{"compound": "inverse perovskite Ba₃GeO", "space_group": "Pnma", "system": "+3.6% [001]/[100] shear strain", "method": "HSE", "computed E_g (direct) [eV]": 0.640, "lab value": "Ba3GeO (Pnma): optical gap 0.58 eV (at an unstated temperature, by diffuse reflectance, on a polycrystal)"}
{"compound": "BaCF", "space_group": "C2/m", "method": "BLYP+D3", "computed E_g (direct) [eV]": 3.752}
{"compound": "CaSbO₃", "space_group": "R-3", "system": "+4.5% [11-20]/[0001] shear strain", "method": "PBE0", "computed E_g (direct) [eV]": 3.679, "median optical excitation energy [eV]": 8.430}
{"compound": "SnGe2Si2", "space_group": "Imm2", "system": "+1.5% uniaxial strain along [100]", "method": "HSE", "computed E_g (direct) [eV]": 0.471}
{"compound": "SnMg₅Se₄Te₂", "space_group": "P3m1", "method": "HSE", "computed E_g (direct) [eV]": 2.032}
{"compound": "Sc5Ga3N8", "space_group": "P2/m", "method": "mBEEF", "computed E_g (direct) [eV]": 1.598}
{"compound": "Ba₃SrNb₂O₉", "space_group": "P-3m1", "system": "+2.4% [11-20] uniaxial strain, lateral dimensions fixed", "method": "HSE", "computed E_g (direct) [eV]": 4.418}
{"compound": "scandium(III) oxide", "space_group": "C2/m", "system": "+3.6% [001]/[010] shear strain", "method": "HSE", "computed E_g (direct) [eV]": 5.708, "lab value": "unstrained Sc2O3 (Ia-3): band gap 5.7 eV"}